{"compound": "Sc3Ga2Al3N8", "space_group": "P3m1", "method": "DFT-PBE", "cell volume per atom [Å^3/atom]": 12.4}
{"compound": "In6WO12", "space_group": "R-3, no. 148", "system": "+1% uniaxial strain along [1-100]", "experimental value": "unstrained In6WO12 (R-3): volume = 12.19 Å³/atom (diffraction)", "method": "DFT-r2SCAN", "cell volume per atom [Å^3/atom]": 12.4}
{"compound": "Sr4In2PN", "space_group": "Amm2", "method": "PET-OMAD-S (machine-learned potential)", "cell volume per atom [Å^3/atom]": 29.0}
{"compound": "HfTiB4", "space_group": "P6/mmm, no. 191", "method": "MACE-MPA-0 (machine-learned potential)", "remark": "without LO-TO splitting", "top zone-centre optical mode [cm-1]": 790}
{"compound": "NdCoB2", "space_group": "Pmn2_1, no. 31", "method": "DFT-PBE", "cell volume per atom [Å^3/atom]": 12.7}
{"compound": "RuCoNi2", "space_group": "C2/m, no. 12", "method": "SevenNet-l3i5 (machine-learned potential)", "remark": "without LO-TO splitting", "top zone-centre optical mode [cm-1]": 305}
{"compound": "BiMn2ScO6", "space_group": "R3, no. 146", "system": "-0.8% biaxial strain in the (0001) plane", "method": "LDA+U", "highest spin moment of any atom [μ_B]": 4.349, "strain energy [meV per atom]": 1.522, "average in-plane normal stress (+ tensile, − compressive) [GPa]": -2.569}
{"compound": "MnP-type FeAs", "space_group": "Pnma", "system": "+1.5% biaxial strain in the (001) plane", "experimental value": "unstrained FeAs (Pnma): volume = 13.81 Å³/atom (diffraction)", "method": "PET-OMat-S (machine-learned potential)", "cell volume per atom [Å^3/atom]": 13.6}
{"compound": "NaGa4", "space_group": "I4/mmm, no. 139", "system": "-0.5% uniaxial strain along [001]", "experimental value": "unstrained NaGa4 (I4/mmm): volume = 20.17 Å³/atom (diffraction)", "method": "AM05", "cell volume per atom [Å^3/atom]": 19.8}
{"compound": "Janus SnSSe", "space_group": "P3m1, no. 156", "method": "PBE+D3(BJ)", "remark": "without LO-TO splitting", "top zone-centre optical mode [cm-1]": 307}
{"compound": "SnGe2Se3", "space_group": "Cm, no. 8", "system": "-1.6% biaxial strain in the (001) plane", "method": "SevenNet-0 (machine-learned potential)", "cell volume per atom [Å^3/atom]": 26.0}
{"compound": "MgCdZn2O4", "space_group": "P3m1", "system": "P3m1 order with 30% unlike pairs", "method": "DFT-PBE", "directional harmonic mean hole mass ⟨1/mh*⟩⁻¹ [mₑ]": 0.693}
{"compound": "Zr2S3Te", "space_group": "R-3m, no. 166", "method": "DFT-PBEsol", "density [g cm⁻³]": 4.625, "mean distance to the closest neighbouring atom [Å]": 2.607, "a-axis lattice constant [Å]": 7.562, "c lattice constant [Å]": 17.67, "average nearest-neighbor distance at the 6-coordinate Zr site [Å]": 2.636}
{"compound": "Sc4AlN5", "space_group": "C2/m, no. 12", "method": "PW91", "calculated minimum direct band gap [eV]": 1.325}
{"compound": "GaAlO3", "space_group": "Cm, no. 8", "method": "DFT-PBEsol", "E_form [eV atom⁻¹]": -2.53}
{"compound": "Al2AsSb", "space_group": "R3m, no. 160", "system": "+1.5% biaxial strain in the (0001) plane, other dimensions held", "method": "DFT-PBE", "frequency of the lowest Γ-point optical mode (negative values denote imaginary frequencies) [cm-1]": 61.85}
{"compound": "MnZn", "space_group": "Pm-3m, no. 221", "system": "+1% biaxial strain in the (110) plane", "experimental value": "unstrained Mn0.50Zn0.50 (alloy, β1, CsCl type, Pm-3m): ordered moment = 3.4 μB (for Mn, canted, total Mn moment, neutron diffraction)", "method": "WC", "average DOS within approximately ±0.2 eV of the Fermi level [states/eV per atom]": 0.504, "Fermi velocity averaged over the Fermi surface [10⁵ m/s]": 2.910, "near-EF spin polarization [%]": -31.53, "highest spin moment of any atom [μ_B]": 2.912, "strain energy [meV per atom]": 1.825, "average in-plane normal stress (+ tensile, − compressive) [GPa]": 2.633}
{"compound": "Sn5As3", "space_group": "R3m, no. 160", "method": "DFT-PBE", "E_form [eV atom⁻¹]": 0.01}
{"compound": "diamond cubic silicon", "space_group": "Fd-3m, no. 227", "system": "at 3 GPa", "experimental value": "Si (Fd-3m) at ambient pressure: longitudinal speed of sound = 8430 m/s, transverse speed of sound = 5.32 km/s (298 K, quasi-isotropic), Debye temperature = 647 K (calorimetric, low-temperature limit, T to 0 K)", "method": "GFN1-xTB (tight binding)", "speed of sound (longitudinal, polycrystalline) [km/s]": 8.749, "transverse sound velocity vt of the polycrystalline aggregate [km/s]": 4.686, "elastic-constant Debye temperature TD [K]": 562.2}
{"compound": "lithium thiophosphate (Li3PS4)", "space_group": "I-42m, no. 121", "system": "+1.5% biaxial strain in the (110) plane, other dimensions held", "method": "DFT-PBE", "mean distance to the closest neighbouring atom [Å]": 2.226, "min. Li–1NN distance [Å]": 2.441, "d_max from Li to its first coordination shell [Å]": 2.602}
{"compound": "KCd4P3", "space_group": "R-3m, no. 166", "experimental value": "volume = 24.20 Å³/atom (200 K, diffraction)", "method": "PET-OMAD-S (machine-learned potential)", "cell volume per atom [Å^3/atom]": 23.8}
{"compound": "Au2CuInBi", "space_group": "P3m1, no. 156", "method": "PET-OMAD-S (machine-learned potential)", "cell volume per atom [Å^3/atom]": 20.4}
{"compound": "VMn", "space_group": "Pm-3m", "system": "+5.4% shear strain between [001] and [110]", "method": "AM05", "remark": "doubtful", "average DOS within approximately ±0.2 eV of the Fermi level [states/eV per atom]": 0.370}
{"compound": "cubic perovskite barium zirconate", "system": "at 8 GPa, started as R3m", "experimental value": "BaZrO3 (Pm-3m) at ambient pressure: volume = 14.73 Å³/atom (diffraction)", "method": "PET-OMat-S (machine-learned potential)", "cell volume per atom [Å^3/atom]": 14.5}
{"compound": "B4N3P", "space_group": "P-6m2, no. 187", "method": "r2SCAN+rVV10", "directional harmonic mean hole mass ⟨1/mh*⟩⁻¹ [mₑ]": 0.069}
{"compound": "SnSi3O8", "space_group": "C2, no. 5", "system": "at 6 GPa", "method": "DFT-PBEsol", "directional harmonic mean hole mass ⟨1/mh*⟩⁻¹ [mₑ]": 2.250}
{"compound": "YPt2InP", "space_group": "P4/nmm, no. 129", "system": "at 5 GPa", "method": "DFT-PBEsol", "a-axis lattice constant [Å]": 4.311, "c lattice constant [Å]": 9.943, "density [g cm⁻³]": 11.23, "mean distance to the closest neighbouring atom [Å]": 2.602, "min. Pt–1NN distance [Å]": 2.338, "d_max from Pt to its first coordination shell [Å]": 2.622}
{"compound": "HfZrH4", "space_group": "Fd-3m", "method": "TPSS", "remark": "doubtful: it includes the strain energy of another functional's geometry", "E_form [eV atom⁻¹]": -0.58}
{"compound": "HfTi2VSi8", "space_group": "Pm, no. 6", "method": "PET-OMAD-S (machine-learned potential)", "bulk modulus B [GPa]": 137}
{"compound": "Hf2Zr3O10", "space_group": "I4/mmm, no. 139", "system": "-1% biaxial strain in the (001) plane", "method": "DFT-PBEsol", "cell volume per atom [Å^3/atom]": 10.5}
{"compound": "WMo3S4Se4", "space_group": "Pm, no. 6", "system": "-1% biaxial strain in the (001) plane", "method": "PBE+D3(BJ)", "calculated band-gap energy [eV]": 0.77}
{"compound": "NiIr", "space_group": "Pm-3m", "system": "at 1.5 GPa", "method": "DFT-PBE", "average DOS within approximately ±0.2 eV of the Fermi level [states/eV per atom]": 1.231, "Fermi velocity averaged over the Fermi surface [10⁵ m/s]": 3.916}